Computed values

## Co6NiCu5 in Pm, Fe substituting for Co (site 3 of 6), 1 in 12
LDA results
mean density of states in a window of roughly ±0.4 eV centred on E_F: 1.082 states/eV per atom
spin polarization P close to the Fermi level: -62.34 %
total magnetization of the cell: 21 μ_B
maximum local spin moment: 2.591 μ_B

## ScPd in Pm-3m
HSE06 results
mean density of states in a window of roughly ±0.4 eV centred on E_F: 0.501 states/eV per atom

## IrW3O8 in Immm
vdW-DF-C09 results
mean density of states in a window of roughly ±0.4 eV centred on E_F: 0.486 states/eV per atom

## 1T-silicon ditelluride, tellurium-site iodine (I_Te), 1 in every 36 substituted
rev-vdW-DF2 results
remark: doubtful
mean density of states in a window of roughly ±0.4 eV centred on E_F: 0.403 states/eV per atom

## tetragonal YGa2Sb (yttrium gallium antimonide) in P4/mmm, #123, antimony-site bismuth (Bi_Sb), 1 in every 8 substituted
HSE06 results
mean density of states in a window of roughly ±0.4 eV centred on E_F: 0.304 states/eV per atom

## 6R-tantalum diselenide
rVV10+SOC results
mean density of states in a window of roughly ±0.4 eV centred on E_F: 0.573 states/eV per atom

## tetragonal La2AgCu4Ge3 (lanthanum silver copper germanide) in P-4m2, #115, neutral missing lanthanum atom (v_La), 30 atoms per supercell
r²SCAN results
mean density of states in a window of roughly ±0.4 eV centred on E_F: 0.383 states/eV per atom

## double perovskite Ba2CoWO6
PBEsol results
mean density of states in a window of roughly ±0.4 eV centred on E_F: 0.338 states/eV per atom
spin polarization P close to the Fermi level: -92.14 %
maximum local spin moment: 2.588 μ_B
measured: ordered moment = 2 μB (cubic double perovskite, rock-salt ordered, powder, for Co, 2 K, neutron diffraction)